Measurements on AgF (Fm-3m) find a formation enthalpy of -206 kJ/mol, or -1.068 eV/atom (298 K). r²SCAN gives rock-salt AgF (space group Fm-3m) a formation energy of -1.1 eV/atom.
r2SCAN+rVV10 predicts that mercury gold iodide (HgAu2I4) (space group C222) has a formation energy of -0.2 eV/atom.
Measurements on Tl2Te3 (C2/c) find a formation enthalpy of -90.2 kJ/mol (at 298 K, by electromotive force measurements). r²SCAN predicts that dithallium tritelluride (space group Pbam) has a formation energy of -0.2 eV/atom.
r²SCAN predicts that HfGeH (space group Cmcm) has a formation energy of -0.3 eV/atom.
r²SCAN gives Ca2InNbO6 (space group P21/c) a formation energy of -2.9 eV/atom.
r2SCAN+rVV10 gives Tc2Al3 intermetallic (space group P-3m1) a formation energy of -0.1 eV/atom.
r2SCAN+rVV10 gives rubidium sodium niobium oxide (RbNa2Nb3O9) (space group Amm2) a formation energy of -2.8 eV/atom.
r2SCAN+rVV10 gives SnInSBr (space group Pmn21) a formation energy of -0.6 eV/atom.
r²SCAN predicts that sodium niobium oxide (Na5NbO5) (space group C2/c) has a formation energy of -2.1 eV/atom.
GGA-PBEsol predicts that MgRh6Ir intermetallic (space group Fm-3m) has a formation energy of -0.1 eV/atom.
rev-vdW-DF2 gives Sr2Tl2N (space group Pmmn) a formation energy of -0.5 eV/atom.
r2SCAN+rVV10 gives lutetium silver telluride (LuAgTe2) (space group P3m1) a formation energy of -1.0 eV/atom.
r2SCAN+rVV10 predicts that elpasolite AlKCs2F6 (space group Fm-3m) has a formation energy of -3.5 eV/atom.
r2SCAN+rVV10 gives BaIBr (space group R3m) a formation energy of -2.1 eV/atom.
r²SCAN gives calcium protactinium phosphide (CaPaP2) (space group I41/amd) a formation energy of -1.4 eV/atom.
r²SCAN gives SrPd3As (space group P4mm) a formation energy of -0.7 eV/atom.
optB86b-vdW predicts that calcium tin iodide (CaSnI4) (space group Pmma) has a formation energy of -1.1 eV/atom.
GGA-PBE gives RhSeI (space group P63mc) a formation energy of -0.3 eV/atom.
r²SCAN gives zirconium carbide (Zr3C2) (space group C2/c) a formation energy of -0.9 eV/atom.
In the lab, RbHS (R-3m) shows a formation enthalpy of -62.4 kcal/mol, or -0.902 eV/atom (298 K). r²SCAN predicts that rubidium hydrogen sulfide (space group R3m) has a formation energy of -0.9 eV/atom.
r2SCAN+rVV10 predicts that Li2GeSiO5 (space group Cm) has a formation energy of -2.3 eV/atom.
As measured, SrI2 (Pbca) has a formation enthalpy of -558.1 kJ/mol, or -1.928 eV/atom (298 K). r2SCAN+rVV10 predicts that strontium iodide (space group Pca21) has a formation energy of -1.9 eV/atom.
As measured, SiS2 (Ibam) has a formation enthalpy of -250.6 kJ/mol, or -0.8658 eV/atom (298 K). r²SCAN gives HP3-silicon disulfide a formation energy of -0.7 eV/atom.
r2SCAN+rVV10 gives sodium indium sulfide (Na16In2S7) (space group P4/mmm) a formation energy of -1.1 eV/atom.